First-principles data

1. hexagonal AgIn (No. 187): GGA-PBEsol volume 19.9 Å³/atom
2. Heusler Co2MnGa(1 1 0) surface, 6.1 Å slab: GGA-PBE work function 4.65 eV
3. rhombohedral gallium(II) sulfide (No. 166): HSE calculated smallest direct gap 2.384 eV; vs experimental value: GaS (3-layer polytype, R-3m): band gap = 2.55 eV (film, room-temperature photoluminescence)
4. tetragonal Zn5SSe4(1 0 0) surface (No. 119), 5.9 Å slab: GGA-PBEsol surface energy 0.46 J/m2